Computed values

Formula & Symmetry & Case & Method & Volume [Å³ per atom] & lab value \\
\hline
HfVSi & P$\bar{6}$2m & - & r²SCAN & 16.0 & - \\
Ga6AlSb6As & R3m & at 2 GPa & PET-MAD-S 1.6 (machine-learned potential) & 27.1 & - \\
Co2AgCuAl6 & P3m1 & at 3 GPa & AM05 & 14.2 & - \\
C9H6AuClN3PS3 & P-1 & at 2 GPa & r2SCAN+D4 & 12.4 & C9H6AuClN3PS3 (P-1) at ambient pressure: volume 14.09 Å³/atom (100 K, diffraction) \\
TaV5 & P-3m1 & - & r²SCAN & 14.1 & - \\
CaTe & Pm-3m & at 0.5 GPa & SevenNet-l3i5 (machine-learned potential) & 29.9 & CaTe (Fm-3m) at ambient pressure: volume 31.93 Å³/atom (diffraction) \\
C$_{4}$H$_{3}$RuO$_{4}$P & Cc & - & HSE06+D3 & 14.9 & - \\
ZrTiGe2O8 & I-4 & - & SevenNet-0 (machine-learned potential) & 10.3 & - \\
MgIr$_{2}$Al$_{2}$ & Pmmn & - & r2SCAN+rVV10+SOC & 15.9 & - \\
Mg2PtPd3 & Cmmm & +2.25% biaxial strain in the (001) plane & PET-OMat-S (machine-learned potential) & 16.0 & - \\
BaScLiTe3 & P21/m & - & PBEsol & 30.3 & - \\
WO$_{2}$ (tungsten dioxide) & Fm$\bar{3}$m & - & LDA+U & 9.4 & WO2 (P21/c): volume 11.09 Å³/atom (diffraction) \\
Ca$_{2}$ZrSnS$_{6}$ & P2$_{1}$/c & (001) in-plane biaxial strain of +1.6% & PBEsol & 22.1 & - \\
scheelite-type zirconium silicate & - & under an applied pressure of 4 GPa & rigid-ion Morse (force field) & 9.8 & ZrSiO4 (I41/a) at ambient pressure: volume 10.09 Å³/atom (diffraction) \\
Au$_{2}$CeSi$_{2}$ & I4/mmm & - & OFR2 & 18.7 & volume 18.89 Å³/atom (diffraction) \\
GaAl$_{4}$N$_{2}$As$_{3}$ & I$\bar{4}$m2 & under an applied pressure of 6 GPa & HISS & 15.8 & - \\
Ir$_{2}$AgRu$_{4}$ & Imm2 & under an applied pressure of 6 GPa & PET-OMAD-S (machine-learned potential) & 13.7 & - \\
ordered Sn$_{0.5}$Si$_{0.5}$O$_{2}$ & P4$_{1}$22 & - & PBEsol & 22.1 & - \\
Al$_{2}$AgCu$_{4}$ & R3m & - & SevenNet-0 (machine-learned potential) & 13.8 & - \\
KBe$_{2}$F$_{5}$ & C2 & [001] axis strained uniaxially by -1% & HSE06 & 13.7 & - \\
Co$_{3}$Ni$_{2}$Cu$_{2}$ & C2/m & - & PBEsol & 10.6 & - \\
Ga4AlBN4Sb2 & Cm & - & PBEsol & 14.4 & - \\
InAl3AsSb3 & R3m & - & PBEsol & 29.0 & - \\
Li2InAsI6 & R-3 & - & PBEsol & 35.1 & - \\
SrS$_{3}$ (strontium trisulfide) & Aea2 & - & r²SCAN & 25.2 & - \\
Ag$_{2}$S$_{3}$ & R$\bar{3}$m & under an applied pressure of 5 GPa & LDA & 16.2 & - \\
Ag$_{2}$CuPS$_{4}$ & I$\bar{4}$2m & - & PBEsol & 19.4 & - \\
Co4LiGaGe2 & P4/mmm & - & PBEsol & 11.2 & - \\
YNiO3 & Pnma & - & PBEsol & 10.3 & - \\
CSe$_{2}$ (carbon diselenide) & P4$_{2}$/mnm & - & HSE06+D3 & 35.4 & - \\
Sr$_{2}$SnO$_{4}$ (strontium orthostannate) & P2$_{1}$/c & [010] axis strained uniaxially by +1.6% & PBEsol & 16.4 & - \\
Zn$_{2}$GeO$_{4}$ (zinc germanate) & R$\bar{3}$ & [0001] axis strained uniaxially by -3% & r²SCAN & 13.1 & unstrained Zn2GeO4 (R-3): volume 13.41 Å³/atom (diffraction) \\